LaZrNbO6 (P-31c) by DD-PBE0 → calculated band gap 6.03 eV
ZnAlNSe (R3m) by optPBE-vdW → calculated band gap 0.00 eV
La2Mg6SiGe (Amm2) by HSE06 → calculated band gap 0.00 eV
Hf2IrSi2 (C2/m), at 6 GPa by PBEsol → calculated band gap 0.00 eV
Zn₆SSe₂Te₃ (Aem2, orthorhombic) by M06-SX → calculated band gap 1.98 eV
Ag₂Sn₂SiGeSe₈ (C2, monoclinic), -3% (010) biaxial strain by HSE06 → calculated band gap 0.00 eV
SOI₂ (P2₁/c, monoclinic), at 1 GPa by DD-PBE0 → calculated band gap 1.87 eV
Sr₂HfZrF₁₂ (C222, orthorhombic) by MGGAC → calculated band gap 7.47 eV
WMoCo₈Al₂ (P3m1, trigonal) by HISS → calculated band gap 0.00 eV
rhombohedral Ba₂BiTaO₆ by HSE06 (remark: doubtful: the cell's symmetry or starting geometry may have kept it from a lower structure) → calculated band gap 3.60 eV [measured: Ba2BiTaO6 (R-3): band gap = 3.2 eV (film, 40 nm, optical absorption)]
MgMn₅Te₆ (P3m1, trigonal) by HSE06 → calculated band gap 1.98 eV
Cr₂AgS₄ (Fd3̄m, cubic), UUDD spin arrangement by LDA → calculated band gap 0.00 eV
Sc2AlCo3 (R-3m), on the lattice of Sc2FeCo3 by PBEsol → calculated band gap 0.00 eV
FeSbTe (P2₁/c, monoclinic), +2.25% [100] uniaxial strain, lateral dimensions fixed by HSE06 → calculated band gap 0.74 eV
Sc₂OsNi (P4/mmm, tetragonal) by HSE06 → calculated band gap 0.00 eV
Mn₈N (Fm3̄m, cubic) by PBEsol (remark: doubtful) → calculated band gap 0.00 eV